We ran r2SCAN on the (011) MnP-type nickel monosilicide surface (without spin polarization) and found that its work function is 4.79 eV. Measurements on NiSi (Pnma) find a work function of 4.84 eV (approximate value).

We ran r2SCAN+rVV10 on Ag2Ga2Te3Se (C2) and found that its lattice thermal conductivity along the a axis at 300 K from the Boltzmann transport equation with r2SCAN is 1.03 W m⁻¹ K⁻¹, its r2SCAN lattice thermal conductivity κ_L in the b direction at 300 K from the phonon Boltzmann equation is 1.08 W m⁻¹ K⁻¹, its κ_L,c(300 K) from DFT (r2SCAN) + phonon BTE is 1.09 W m⁻¹ K⁻¹, its phonon mean free path at 50% cumulative lattice thermal conductivity at 300 K (BTE, r2SCAN) is 21.0 nm, its average LTC at 300 K excluding isotope scattering, from r2SCAN Boltzmann transport calculations is 1.05 W m⁻¹ K⁻¹ and its four-phonon contribution to the total scattering rate of heat-carrying phonons at 300 K (dispersion-corrected r2SCAN) is 25.6 %.

When MnP-type chromium monophosphide (No. 62) is calculated with PBEsol, the shear modulus of elasticity is 150 GPa and the Young modulus is 367 GPa.

We ran HSE06 on Ti(CO3)2 (Pa-3) and found that its theoretical bandgap energy is 3.86 eV.

We ran a calculation of effective masses (r2SCAN on HSE06's structure, without spin-orbit coupling) on indium(II) iodide (No. 52) and found that its vertical energy spacing from the valence band edge to the next band below is 0.12 eV.

We ran revTPSS on B2 RuAl (Pm-3m) and found that its atomic volume is 13.2 A^3/atom. In experiments on it, the volume is 13.39 Å³/atom (diffraction).

When ZnAl2 (P-3m1) (gap: HSE06, wavelength: 365, period: 100, width: 30, height: 300) is calculated with r2SCAN+D4, with independent particles, the film n at 365 nm is 0.69 and the extinction coefficient k of the film at 365 nm is 4.57.

When the (0001) V2CAs MAX phase surface is calculated with r2SCAN, the surface energy per unit area is 1.52 J/m2.

When La2GeSi2 (No. 63) is calculated with r2SCAN+rVV10, the atomic volume is 23.6 A^3/atom.

When Ca2Ga (No. 12) is calculated with optB86b-vdW, the theoretical bandgap energy is 0.00 eV.

When KCrSnS4 (No. 6) is calculated with HSE06, the theoretical bandgap energy is 2.03 eV.

We ran r2SCAN, harmonic on LaIr3Ge2 (P6/mmm) and found that its frequency of the top phonon branch at Γ at the r2SCAN level, ignoring LO-TO splitting is 266 cm-1, its r2SCAN most negative phonon frequency (0 if no imaginary modes) is -22 cm-1, its lowest Γ-point optical phonon frequency (r2SCAN, negative if imaginary) is 47 cm-1, its maximum phonon wavenumber at the r2SCAN level is 299 cm-1 and its lowest r2SCAN vibrational frequency among modes that double the unit cell (negative for an imaginary mode) is -22 cm-1.